{"compound": "alpha′-InAg3", "system": "uniaxially strained by -1% along [111]", "method": "WC", "calculated band gap [eV]": 0.00}
{"compound": "Sn2SeS3", "space_group": "C2", "method": "r2SCAN meta-GGA", "calculated band gap [eV]": 2.13}
{"compound": "rhombohedral ordered Cd0.5Zn0.5Te", "space_group": "R3m", "method": "SG4", "calculated band gap [eV]": 0.78}
{"compound": "rhombohedral BiSnInAu3", "space_group": "R3", "method": "DFT (PBEsol)", "calculated band gap [eV]": 0.00}
{"compound": "rhombohedral ordered Cd0.25Zn0.75S", "space_group": "R3m", "method": "RS-DDH", "calculated band gap [eV]": 2.90, "expt.": "Cd0.25Zn0.75S (alloy, P63mc): band gap = 3.2 eV (film, optical absorption)"}
{"compound": "MoNb6In", "space_group": "Pm-3", "method": "WC", "calculated band gap [eV]": 0.00}
{"compound": "monoclinic GaScS3", "space_group": "P21/m", "method": "HSE06+D3", "calculated band gap [eV]": 2.87}
{"compound": "rhombohedral ZrMgN2", "space_group": "R-3m", "system": "+2% (0001) biaxial strain, out-of-plane dimension fixed", "method": "GW (G₀W₀@r2SCAN)", "calculated band gap [eV]": 1.93}